Computed values

[r2SCAN] trigonal GaAl3N4 (No. 156): V/N = 10.7 Å³/atom
[PBEsol] RuTe2 (Pa-3): Voigt–Reuss–Hill shear modulus = 84.49 GPa, E_VRH = 208.6 GPa, elastic stiffness c11 = 275.7 GPa, elastic stiffness c12 = 58.47 GPa, elastic stiffness c44 = 71.36 GPa, polycrystalline Poisson's ratio ν (Hill average) = 0.234
[PBEsol] hexagonal close-packed zinc (remark: doubtful: the k-mesh, or the interpolation on it, may be too coarse): V/N = 14.0 Å³/atom [experimental value: volume = 15.21 Å³/atom (diffraction)]
[r2SCAN] HfRuN (P3m1): electronic density of states near the Fermi level (within about 0.2 eV) = 0.666 states/eV per atom, mean magnitude of the group velocity on the Fermi surface = 3.705 10⁵ m/s, Voigt–Reuss–Hill shear modulus = 60.56 GPa, E_VRH = 166.2 GPa, elastic stiffness c11 = 303.1 GPa, elastic stiffness c12 = 182.9 GPa
[GFN1-xTB (tight binding)] titanium nitride, +1% uniaxial strain along [111]: V/N = 9.2 Å³/atom [experimental value: unstrained TiN (Fm-3m): volume = 9.51 Å³/atom (diffraction)]
[LAK] rock-salt strontium sulfide (No. 225), -1% uniaxial strain along [001] (remark: doubtful): me* = 0.44 mₑ
[PBEsol] trigonal Zn2SSe (No. 156), +0.8% biaxial strain in the (0001) plane: minimum optical phonon frequency ω_min at the Γ point (imaginary modes negative) = 59.24 cm⁻¹
[TPSS] tetragonal WRuN (No. 129) (remark: doubtful: it includes the strain energy of another functional's geometry): ΔHf = -0.02 eV atom⁻¹